rutile vanadium dioxide, (100)-oriented surface, slab thickness = 6.8 Å by LDA → WF 5.90 eV; vs measured: VO2 (P21/c): work function = 4.81 eV
Ti2CSn MAX phase (P63/mmc), (11-20) surface, 6.3 Å film by r2SCAN → WF 3.61 eV
platinum diselenide, Sb substitutional on Se (Sb_Se) in a sheet, with 4.17% antimony by PBEsol (remark: doubtful) → WF 5.48 eV
beta-SrSi2 (I41/amd), (110) surface, 7.8 Å film by r2SCAN+D4 → WF 3.33 eV
hafnium carbide, (001) film, thickness ~12 Å, W replacing the outermost Hf atoms by r2SCAN → WF 3.93 eV
ordered MgSn0.5Si0.5N2 (I-4, #82), (100)-oriented surface, slab thickness = 7.1 Å by PBE+D3 → WF 5.16 eV
MgPt2Al, (001) film, thickness ≈ 10 Å, indices referred to the ordered cell, Cd substituted for the outermost Mg by PBEsol → WF 4.45 eV
Zr2IrAuSn2 (R3m, #160), (11-20)-oriented surface, slab thickness = 9.0 Å by PBE → WF 4.12 eV
ScHf5 (P-62m, #189), (10-10)-oriented surface, slab thickness = 9.5 Å by PBE → WF 2.74 eV
Ca2Sb (I4/mmm, #139), (100)-oriented surface, slab thickness = 7.1 Å by PBE → WF 2.15 eV
TaMoN2 (P-3m1, #164), (10-10)-oriented surface, slab thickness = 9.9 Å by PBE → WF 4.27 eV
carbon (R-3m, #166), sheet, 1 monolayer by r2SCAN (remark: doubtful) → WF 4.30 eV; vs measured: C (graphene, P63/mmc): work function = 4.31 eV (monolayer, film, 300 K, scanning Kelvin probe microscopy with gold-calibrated tip)
FeCoNi (I4mm, #107), (100)-oriented surface, slab thickness = 4.9 Å by WC → WF 4.08 eV
Y2Sc2InN5 (C2/m, #12), (100)-oriented surface, slab thickness = 18.8 Å by LDA → WF 3.36 eV
WReMoS6, sheet by PBEsol (remark: doubtful: differences from other cells or methods may come from unequal k-meshes, smearings or other settings) → WF 4.11 eV
ZrCl (R-3m), sheet, 3 layers by r2SCAN → WF 3.78 eV
Ca3SnH2 (Cmcm, #63), (110)-oriented surface, slab thickness = 6.9 Å by PBEsol → WF 2.90 eV
CoPtGeSi (Pmn21), (100) surface, 3.5 Å film by PBEsol → WF 4.70 eV
TiTaAl4 (Amm2, #38), (010)-oriented surface, slab thickness = 3.9 Å by PBE → WF 4.16 eV
In3AuSn (Cm), (010) surface, 3.5 Å film by PBEsol → WF 3.95 eV
TiB (Pnma), (001) surface, 9.1 Å film by PBEsol → WF 3.73 eV
L12 Ni3Mn (Pm-3m, #221), (111)-oriented surface, slab thickness = 8.1 Å by PW91 → WF 4.55 eV
CoPtSi2 (Pmc21, #26), (010)-oriented surface, slab thickness = 11.8 Å by PBEsol → WF 4.78 eV
ruthenium aluminide (P213, #198), (001)-oriented surface, slab thickness = 7.1 Å by LDA → WF 4.75 eV
ZrTaCN (R3m, #160), (11-20)-oriented surface, slab thickness = 8.0 Å by PBE → WF 3.35 eV
LaScGe (I4/mmm, #139), (100)-oriented surface, slab thickness = 4.3 Å by r2SCAN → WF 2.90 eV
CuAs2 (Pnnm, #58), (100)-oriented surface, slab thickness = 11.9 Å by PW91 → WF 4.09 eV
TiAu4 (I4/m, #87), (110)-oriented surface, slab thickness = 4.5 Å by LDA → WF 5.10 eV
ThCoGa4 (Cmcm), (110) surface, 8.0 Å film by r2SCAN → WF 3.75 eV
ZrTiNbN3 (Imm2, #44), (010)-oriented surface, slab thickness = 6.6 Å by PBEsol → WF 2.63 eV
HfCoNiSi2 (I-4m2, #119), (100)-oriented surface, slab thickness = 5.5 Å by PBEsol → WF 4.66 eV
zirconium monosulfide, (10-10) film, thickness ~12 Å, N replacing the outermost S atoms by HSE06 (remark: doubtful: this k-mesh is coarse for a metal) → WF 2.62 eV